First-principles data

According to revTPSS, Pb$_2$ZrTiO$_6$ (space group P4/mmm) has a cell volume per atom of 13.4 Å³/atom.

According to PET-OMat-S (machine-learned potential), Na$_2$PbI$_4$ (space group Imma) (Imma order with 46% unlike pairs) has a cell volume per atom of 40.7 Å³/atom.

Experimentally, unstrained Mo4GaTe4Se4 (F-43m) has a volume of 23.03 Å³/atom (diffraction). At the PBEsol level, Mo4GaTe4Se4 (space group F-43m) (-0.75% biaxial strain in the (001) plane) shows a cell volume per atom of 22.7 Å³/atom.

Experimentally, Ti3O (P-31c) at ambient pressure has a volume of 13.72 Å³/atom (diffraction). At the PET-MAD-S 1.6 (machine-learned potential) level, Ti$_3$O (space group R32) (at 4 GPa) shows a cell volume per atom of 13.2 Å³/atom.

According to r²SCAN, Sr5N2Se2 (space group C2/m) (-3% biaxial strain in the (001) plane) has a cell volume per atom of 25.6 Å³/atom.

According to PBEsol, Sn$_4$Zr$_4$CN (space group C2/m) has a cell volume per atom of 18.9 Å³/atom.

According to PBEsol, LaAu2Li2 (space group I4/mmm) (-0.8% biaxial strain in the (001) plane) has a cell volume per atom of 20.4 Å³/atom.

According to r2SCAN+D3(BJ), Sn$_3$TiS$_4$Se$_4$ (space group P2/m) has a cell volume per atom of 23.8 Å³/atom.

At the LDA level, Pt$_6$AgAu (space group P4/mmm) shows a cell volume per atom of 15.1 Å³/atom.

At the r²SCAN level, CuNi2AuIn2 (space group Cmmm) (+3% uniaxial strain along [001]) shows a cell volume per atom of 17.3 Å³/atom.

According to HSE06, LiHf2Cl6 (space group P-31m) has a cell volume per atom of 21.9 Å³/atom.

According to HSE06, Zn$_4$SSe$_3$ (space group Pmn2$_1$) has a cell volume per atom of 22.3 Å³/atom.